Simulation summary

Formula	Symmetry	Case	Functional	Result	experimental value
PbCoLiO4	Imma, no. 74	-	PBE+U	lattice constant a 5.890 Å; lattice constant b 6.626 Å; lattice constant c 8.644 Å	-
AgCoMo3Nb3	R3, no. 146	-	GGA-PBE	lattice constant a 7.149 Å; lattice constant c 8.789 Å; density 9.390 g/cm³; mean distance to the nearest neighbour 2.548 Å; shortest distance from Ag to its first shell of neighbours 2.833 Å; longest distance from Ag to its first shell of neighbours 2.858 Å	-
SnCuAg2	P2_1/m, no. 11	(010) plane strained biaxially by -0.75%	r²SCAN	lattice constant a 4.873 Å; lattice constant b 4.603 Å; lattice constant c 6.138 Å; density 9.599 g/cm³; mean distance to the nearest neighbour 2.748 Å; shortest distance from Sn to its first shell of neighbours 2.691 Å	-
MoAsF	R3m, no. 160	[1-100] axis strained uniaxially by +0.75%	PBE+D3(BJ)	lattice constant a 3.047 Å; density 6.563 g/cm³; mean distance to the nearest neighbour 2.304 Å; shortest distance from As to its first shell of neighbours 2.531 Å; longest distance from As to its first shell of neighbours 2.538 Å; mean transverse strain -0.183 %	-
LuNbO4	P-4m2	at 4 GPa	r²SCAN	lattice constant a 3.533 Å; lattice constant c 5.282 Å; density 8.360 g/cm³; mean distance to the nearest neighbour 2.068 Å; shortest distance from Nb to its first shell of neighbours 2.003 Å; longest distance from Nb to its first shell of neighbours 2.003 Å	-
ordered GaTe0.5Se0.5	P-3m1, no. 164	(0001) plane strained biaxially by +2.4%	PBE+D3(BJ)	lattice constant a 4.028 Å; lattice constant c 32.02 Å; density 5.109 g/cm³; mean distance to the nearest neighbour 2.533 Å; shortest distance from Te to its first shell of neighbours 2.663 Å; longest distance from Te to its first shell of neighbours 2.666 Å	-
Ni3Pd3CoMn	P-4m2, no. 115	(001) plane strained biaxially by +0.5%	GGA-PBEsol	lattice constant a 3.672 Å; lattice constant c 7.384 Å; density 10.16 g/cm³; mean distance to the nearest neighbour 2.581 Å; shortest distance from Ni to its first shell of neighbours 2.570 Å; longest distance from Ni to its first shell of neighbours 2.619 Å	-
GaBNAs	P3m1, no. 156	-	r2SCAN+rVV10	lattice constant a 2.629 Å; lattice constant c 9.395 Å; density 5.003 g/cm³; mean distance to the nearest neighbour 2.074 Å	-
Mo2CoNiSi8	P2/m	at 12 GPa	GGA-PBE	lattice constant a 6.244 Å; lattice constant b 3.590 Å; lattice constant c 7.544 Å; density 5.460 g/cm³; mean distance to the nearest neighbour 2.289 Å; shortest distance from Mo to its first shell of neighbours 2.489 Å	-
ScVC2	P63/mmc	-	GGA-PBE	lattice constant a 3.292 Å; lattice constant c 9.141 Å	-
ordered Sn0.25Si1.25Ge0.5C	P3m1, no. 156	-	GGA-PBE	lattice constant a 3.420 Å; lattice constant c 17.36 Å; density 4.272 g/cm³; mean distance to the nearest neighbour 1.992 Å; shortest distance from C to its first shell of neighbours 1.870 Å; longest distance from C to its first shell of neighbours 2.053 Å	-
Ge2Bi2Te5	R3m	-1% uniaxial strain along [1-100]	rev-vdW-DF2	lattice constant a 4.259 Å; lattice constant c 54.12 Å; density 6.996 g/cm³; mean distance to the nearest neighbour 2.979 Å; shortest distance from Bi to its first shell of neighbours 3.046 Å; longest distance from Bi to its first shell of neighbours 3.288 Å	unstrained Ge2Bi2Te5 (trigonal, P-3m1): density = 7.17 g/cm³ (293 K, calculated from lattice parameters)
ordered Sn0.5Si0.5O2	R-3m, no. 166	-	r²SCAN	lattice constant a 5.741 Å; lattice constant c 28.09 Å; density 2.619 g/cm³; mean distance to the nearest neighbour 1.682 Å	-
WTaC2	C2/m, no. 12	(001) plane strained biaxially by -0.75%	GGA-PBEsol	lattice constant a 10.23 Å; lattice constant b 3.081 Å; lattice constant c 5.444 Å; density 15.30 g/cm³; mean distance to the nearest neighbour 2.148 Å; shortest distance from W to its first shell of neighbours 2.136 Å	-
Ti5C2N3	I4/mmm, no. 139	-	GGA-PBE	lattice constant a 3.026 Å; lattice constant c 21.42 Å; density 5.168 g/cm³; mean distance to the nearest neighbour 2.131 Å; shortest distance from C to its first shell of neighbours 2.120 Å; longest distance from C to its first shell of neighbours 2.149 Å	-
ordered SnSi1.5Ge1.5C	R3m, no. 160	(0001) plane strained biaxially by -2.4%	GGA-PBEsol	lattice constant a 3.651 Å; lattice constant c 47.92 Å; density 5.075 g/cm³; mean distance to the nearest neighbour 2.183 Å; shortest distance from Sn to its first shell of neighbours 2.171 Å; longest distance from Sn to its first shell of neighbours 2.231 Å	-
Th3B2C3	P2/m, no. 10	[001] axis strained uniaxially by -1%	r²SCAN	lattice constant a 3.754 Å; lattice constant b 3.798 Å; lattice constant c 9.156 Å; density 9.725 g/cm³; mean distance to the nearest neighbour 2.058 Å; shortest distance from Th to its first shell of neighbours 2.486 Å	Th3B2C3 (P2/m): a = 3.703 Å (single crystal, single-crystal X-ray diffraction, on the paper's own axes); unstrained Th3B2C3 (P2/m): density = 9.94 g/cm³ (from unit cell)
Sn2CGe	P-4m2, no. 115	pressurized to 4 GPa	GGA-PBEsol	lattice constant a 3.846 Å; lattice constant c 5.592 Å; density 6.465 g/cm³; mean distance to the nearest neighbour 2.314 Å; shortest distance from Ge to its first shell of neighbours 2.529 Å; longest distance from Ge to its first shell of neighbours 2.529 Å	-
oP10-FeB4	-	pressurized to 10 GPa	GGA-PBEsol	lattice constant a 4.416 Å; lattice constant b 5.242 Å; lattice constant c 2.955 Å; density 4.812 g/cm³; mean distance to the nearest neighbour 1.747 Å; shortest distance from Fe to its first shell of neighbours 1.976 Å	FeB4 (Pnnm): a = 4.579, b = 5.298, c = 2.999 Å (diffraction, on the paper's own axes)
BiNbC2	P63mc	at 2 GPa	PBE+D3(BJ)	lattice constant a 3.437 Å; lattice constant c 13.85 Å; density 7.636 g/cm³; mean distance to the nearest neighbour 2.109 Å; shortest distance from C to its first shell of neighbours 2.047 Å; longest distance from C to its first shell of neighbours 2.293 Å	-
ordered ZnS0.4Se0.4Te0.2	R3m, no. 160	(0001) plane strained biaxially by +1.6%	GGA-PBEsol	lattice constant a 4.032 Å; lattice constant c 48.28 Å; density 4.958 g/cm³; mean distance to the nearest neighbour 2.404 Å; shortest distance from Se to its first shell of neighbours 2.426 Å; longest distance from Se to its first shell of neighbours 2.460 Å	-
fergusonite NbLaO4	-	(010) plane strained biaxially by +1%	GGA-PBEsol	lattice constant a 7.321 Å; lattice constant b 11.33 Å; lattice constant c 5.209 Å; density 5.955 g/cm³; mean distance to the nearest neighbour 1.980 Å; shortest distance from Nb to its first shell of neighbours 1.856 Å	NbLaO4 (monoclinic fergusonite, C2/c): a = 5.558, b = 11.529, c = 5.201 Å (300 K, I2/a setting, powder XRD, on the paper's own axes); unstrained NbLaO4 (monoclinic, C2/c): density = 5.906 g/cm³ (powder, X-ray density, XRD unit cell)
WS3	P-42_1m, no. 113	pressurized to 0.5 GPa	PBE+D3(BJ)	lattice constant a 11.12 Å; lattice constant c 3.711 Å; density 4.057 g/cm³; mean distance to the nearest neighbour 2.174 Å; shortest distance from S to its first shell of neighbours 2.130 Å; longest distance from S to its first shell of neighbours 2.306 Å	-
ordered Sn0.5Ge0.5Se0.25S0.5Te0.25	Pm, no. 6	[001] axis strained uniaxially by +0.8%	rev-vdW-DF2	lattice constant a 4.640 Å; lattice constant b 3.988 Å; lattice constant c 11.25 Å; density 5.212 g/cm³; mean distance to the nearest neighbour 2.595 Å; shortest distance from Te to its first shell of neighbours 2.885 Å	-
Sn3CuO4	P4mm, no. 99	(001) plane strained biaxially by +3%	r2SCAN+rVV10	lattice constant a 3.917 Å; lattice constant c 8.720 Å; density 6.004 g/cm³; mean distance to the nearest neighbour 2.148 Å; shortest distance from Cu to its first shell of neighbours 1.979 Å; longest distance from Cu to its first shell of neighbours 1.979 Å	-
InYN2	C2/m, no. 12	[100] axis strained uniaxially by +2%	GGA-PBEsol	lattice constant a 17.79 Å; lattice constant b 3.372 Å; lattice constant c 5.780 Å; density 7.052 g/cm³; mean distance to the nearest neighbour 2.353 Å; shortest distance from Y to its first shell of neighbours 2.328 Å	-
O'3-NiNaO2	-	(001) plane strained biaxially by -1.2%	r²SCAN	lattice constant a 5.261 Å; lattice constant b 2.794 Å; lattice constant c 5.561 Å; density 4.924 g/cm³; mean distance to the nearest neighbour 1.993 Å; shortest distance from O to its first shell of neighbours 1.892 Å	NiNaO2 (C2/m): a = 5.321, b = 2.844, c = 5.582 Å (powder diffraction, on the paper's own axes); unstrained NiNaO2 (monoclinic low-temperature form, C2/m): density = 4.72 g/cm³
ZrHf5N6	P-62m, no. 189	[0001] axis strained uniaxially by +2.25%	GGA-PBE	lattice constant a 5.460 Å; lattice constant c 5.582 Å; density 12.30 g/cm³; mean distance to the nearest neighbour 2.284 Å; shortest distance from N to its first shell of neighbours 2.279 Å; longest distance from N to its first shell of neighbours 2.311 Å	-
ordered Sn0.5625Si0.4375	Cm, no. 8	(001) plane strained biaxially by +1.2%	GGA-PBEsol	lattice constant a 8.682 Å; lattice constant b 8.654 Å; lattice constant c 11.96 Å; density 4.674 g/cm³; mean distance to the nearest neighbour 2.575 Å; shortest distance from Si to its first shell of neighbours 2.421 Å	-
ordered Ga0.875Al0.125As	Cm, no. 8	-	GGA-PBE	lattice constant a 14.12 Å; lattice constant b 8.151 Å; lattice constant c 7.058 Å; density 4.833 g/cm³; mean distance to the nearest neighbour 2.493 Å; β of the conventional cell 109.5 °	-
Zr2Nb6C3N5	P3m1	+1.5% biaxial strain in the (0001) plane	GGA-PBE	lattice constant a 3.118 Å; lattice constant c 22.69 Å; density 7.352 g/cm³; mean distance to the nearest neighbour 2.278 Å; shortest distance from Nb to its first shell of neighbours 2.250 Å; longest distance from Nb to its first shell of neighbours 2.306 Å	-
ordered W0.5Mo0.5SSe	P3m1, no. 156	(0001) plane strained biaxially by -4.5%	PBE+D3(BJ)	lattice constant a 3.069 Å; lattice constant c 12.62 Å; density 8.096 g/cm³; mean distance to the nearest neighbour 2.422 Å; shortest distance from Mo to its first shell of neighbours 2.374 Å; longest distance from Mo to its first shell of neighbours 2.502 Å	-